Simulation summary

hexagonal intermetallic Zr$_5$Pb$_3$ (P6$_3$/mcm, hexagonal); vdW-DF3-opt2; E$_{form}$ -0.28 eV per atom [measured: formation enthalpy = -404.8 kJ/mol, or -0.5244 eV/atom (high-temperature direct synthesis calorimetry)]
orthorhombic lanthanum nickel dicarbide (Amm2, orthorhombic); rev-vdW-DF2; length of lattice vector a 3.964 Å; b lattice parameter 4.550 Å; c-axis length 6.117 Å [measured: a = 3.957, b = 4.561, c = 6.199 Å (orthorhombic CeNiC2 type, 300 K, neutron powder diffraction, on the paper's own axes)]
T′-neodymium copper oxide (I4/mmm, tetragonal); r2SCAN+U; mean atomic volume 13.7 A^3/atom [measured: volume = 13.45 Å³/atom (20 K, diffraction)]
Hg3Se2Br2 (C2/m), on the r2SCAN+rVV10 structure; HSE06 with spin-orbit coupling; calculated minimum direct band gap 2.39 eV [measured: band gap = 2.22 eV (direct)]